Computed values

baghdadite (Ca3ZrSi2O9)
functional: HSE06+D3
lattice parameter a: 7.316 Å
unit-cell edge length b: 10.091 Å
unit-cell parameter c: 10.339 Å
unit cell parameter beta: 91.09 °

CsCl-type LuPd [Pm-3m]
functional: SCAN
V/N: 19 Å³/atom
measured: volume 19.91 Å³/atom (diffraction)

tetragonal rutile tin dioxide
functional: r2SCAN+D3
remark: without LO-TO splitting
highest Γ-point phonon frequency: 772 cm-1
measured: highest zone-centre phonon 779.5 cm⁻¹ (rutile, powder, 80 K, Raman spectroscopy)

L12 scandium trialuminide [Pm-3m]
functional: revPBE+D3
formation enthalpy: -0.5 eV per atom
measured: formation enthalpy -174 kJ/mol (L12 ordered cubic, 300 K)

C15 HfMo2
functional: r2SCAN+rVV10
cohesive energy per atom: 6.39 eV per atom

orthorhombic sodium ditungstate [Cmce]
functional: r2SCAN+rVV10
formation enthalpy: -2.3 eV per atom
measured: formation enthalpy -574.8 kcal/mol (298 K)

lacunar spinel GaNb4S8
functional: revTPSS
V/N: 19 Å³/atom
measured: volume 19.15 Å³/atom (50 K, diffraction)

alpha-cobalt(II) iodide
functional: revTPSS
remark: it relaxed far from the starting structure
V/N: 38 Å³/atom

wurtzite zinc oxide
functional: revTPSS
orientation-averaged shear modulus G: 33.8 GPa
polycrystalline Young's modulus E: 93.9 GPa
orientation-averaged Poisson's ratio: 0.388
elastic constant C11: 189 GPa
elastic constant C12: 123 GPa
elastic constant C13: 111 GPa
measured: shear modulus 44.2 GPa (zincite, polycrystal, 298 K, 99% dense, ultrasonic interferometry), Young's modulus 125 GPa (polycrystal, 298 K), Poisson's ratio 0.357 (zincite), C11 209.7 GPa (zincite, single crystal, 298 K), C12 117.7 GPa (300 K), C13 106.1 GPa (300 K)

monoclinic lead chromate
functional: HSE06+D3
remark: D3 may have made this false
formation enthalpy: -1.5 eV per atom
measured: formation enthalpy -930.9 kJ/mol, or -1.608 eV/atom (298.15 K)

o-Ni4B3
functional: optB86b-vdW
lattice parameter a: 11.912 Å
unit-cell edge length b: 2.994 Å
unit-cell parameter c: 6.550 Å
measured: a = 11.954, b = 2.982, c = 6.568 Å (diffraction, on the paper's own axes)

orthorhombic zinc selenite [Pbca]
functional: PBE0
calculated smallest direct band-gap energy Eg,dir: 6.52 eV

Bi3O4Cl [C2/c]
functional: revTPSS
V/N: 19 Å³/atom
measured: volume 18.66 Å³/atom (293 K, diffraction)

cubic sodium sulfide
functional: vdW-DF-cx
orientation-averaged shear modulus G: 17.7 GPa
polycrystalline Young's modulus E: 43.8 GPa
orientation-averaged Poisson's ratio: 0.238
elastic constant C11: 52.8 GPa
elastic constant C12: 15.3 GPa
elastic constant C13: 15.3 GPa
measured: C11 81.4 GPa (antifluorite), C12 33.4 GPa (antifluorite)

orthorhombic La3Ni [Pnma]
functional: vdW-DF3-opt2
net spin moment: 0.0 μB/atom

B1 lead selenide
functional: LAK
remark: negative for an imaginary frequency, so the structure is unstable in this method
TO(Γ) frequency: -49.6 cm-1
measured: zone-centre TO phonon 5.5 meV (rock-salt)

B2 ScCu [Pm-3m]
functional: r2SCANh
formation enthalpy: -0.3 eV per atom

L12 Pd3Pb
functional: BEEF-vdW
lattice parameter a: 4.156 Å
measured: a = 4.01 Å (L1_2 (AuCu3 type))

CuCrO2 [R-3m]
functional: PBEsol
orientation-averaged shear modulus G: 50.7 GPa
polycrystalline Young's modulus E: 137 GPa
orientation-averaged Poisson's ratio: 0.356
elastic constant C11: 187 GPa
elastic constant C12: 80.3 GPa
elastic constant C13: 161 GPa
measured: C11 242 GPa (experimental value quoted from Aktas et al.)

orthorhombic BaY2ZnO5 [Pnma]
functional: r2SCAN+D3
optical permittivity ε_opt: 4.20

rhombohedral antimony telluride [R-3m]
functional: revPBE+D3
formation enthalpy: -0.1 eV per atom
measured: formation enthalpy -59.05 kJ/mol (powder, 298 K, EMF with glycerol electrolyte)

CsCl-type cesium bromide [Pm-3m]
functional: r2SCAN+D4
ε(0): 7
measured: static permittivity 6.51 (298 K, at 1 MHz)

barite (barium sulfate)
functional: r2SCANh
calculated Eg: 8.0 eV

tetragonal Na2Ti2Sb2O [I4/mmm]
functional: optB88-vdW
formation enthalpy: -1.2 eV per atom